DFT results

With PBEsol, we obtain for Na₂CdSnSSe₃ (No. 8) (remark: doubtful) a hole mass (harmonic mean over directions) of 1.143 m_e.

With r²SCAN, we obtain for SrCuMnGe₂ (No. 22) (I-4m2 order) a volume of 19.4 Å³ per atom.

With HSE06, we obtain for ScSb (No. 194) an energy of formation of -1.14 eV per atom. When ScSb (Fm-3m) is measured, the formation enthalpy is -224 kJ/mol, or -1.161 eV/atom (298 K, direct synthesis calorimetry).

With rev-vdW-DF2, we obtain for GeSb6S10 (R-3m) (at 1 GPa) a volume of 23.2 Å³ per atom.

Calculations on C₁₀H₁₀O₄S₂ (No. 2) (at 8 GPa) with HSE06+D3 yield a mean electron mass of 1.14 electron masses.

With PBEsol+DMFT, we obtain for RhSn₂ (No. 64) a largest lasting moment of a d shell in the paramagnet of 0.029 μB, a largest instantaneous moment of a d shell of 1.129 μB and a mass enhancement of the quasiparticles of 1.045.

With r²SCAN, we obtain for In₂B₂PAs₃ (No. 8) (+1.5% biaxial strain in the (010) plane) an energy relative to the unstrained cell of 5.114 meV/atom and a mean in-plane stress, positive in tension of 2.792 GPa.

With r²SCAN, we obtain for FeIr₃ (No. 221) (+1.6% uniaxial strain along [001]) a net moment of 0.00 μB per atom.

Calculations on Rb3TcO4 (I-42m) (-2% uniaxial strain along [100]) with HSE06 yield a lattice constant c of 8.590 Å, a density of 4.012 g/cm³, a mean distance to the nearest neighbour of 2.172 Å, a shortest distance from Rb to its first shell of neighbours of 2.769 Å, a longest distance from Rb to its first shell of neighbours of 2.862 Å and a mean transverse strain of 0.981 %.

Calculations on GaSF (No. 156) (at 2 GPa) with rVV10 yield a theoretical smallest direct gap of 2.982 eV.

Calculations on C₁₄H₄Te₁₂ (No. 2) with HSE06+D3(BJ) yield a theoretical band gap of 0.90 eV.

Calculations on Bi2Te3O10 (C2/c) with r²SCAN yield a mean distance from the Te site to its first shell of neighbours of 1.863 Å.

With PBEsol, we obtain for CsHgSbCl₆ (No. 149) a mean electron mass of 1.17 electron masses.

Calculations on CdZn6Se7 (R3m) with r²SCAN yield an elastic constant C13 of 37.91 GPa, an elastic constant C33 of 116.8 GPa, an elastic constant C44 of 22.75 GPa, a Poisson's ratio (Hill average) of 0.313, a longitudinal speed of sound in a polycrystal of 4.293 km/s and a transverse speed of sound in a polycrystal of 2.240 km/s.

Calculations on NiAgCuAl (No. 47) with PBEsol yield a volume of 13.0 Å³ per atom.

With r²SCAN, we obtain for TaRhCoHg (No. 119) a density of 14.93 g/cm³, a mean distance to the nearest neighbour of 2.724 Å, a lattice constant a of 4.111 Å, a lattice constant c of 7.152 Å and a mean distance from the Hg site to its 12 nearest neighbours of 2.785 Å.

With HSE06, we obtain for CsHgScF6 (P312) (on the lattice of CsHgGaF6) a theoretical band gap of 5.48 eV.

Calculations on NbMoIr₆ (No. 187) (+2.4% uniaxial strain along [1-100]) with r²SCAN yield an energy relative to the unstrained cell of 13.15 meV/atom and a uniaxial stress, positive in tension of 11.78 GPa.

With PET-OMat-S (machine-learned potential), we obtain for CsVBr₆ (No. 216) an energy of formation of -1.11 eV per atom.

Calculations on Fr₃Na₂AgSbP (No. 160) with r²SCAN yield an energy of formation of -0.34 eV per atom.

Calculations on Pt₃Rh₃Al₂ (No. 47) (on the lattice of Pt3Cu3Al2) with r²SCAN yield a theoretical band gap of 0.00 eV.

With HSE06, we obtain for Fe₂Al (No. 164) (remark: without LO-TO splitting) a top optical phonon of 292 cm⁻¹.

With HSE06, we obtain for Ag4In4Se5S3 (P1) (-1% biaxial strain in the (001) plane) a theoretical smallest direct gap of 1.350 eV, an energy relative to the unstrained cell of 1.184 meV/atom and a mean in-plane stress, positive in tension of -0.682 GPa.

With r²SCAN, we obtain for MnTiBr6 (R-3) a net moment of 0.62 μB per atom.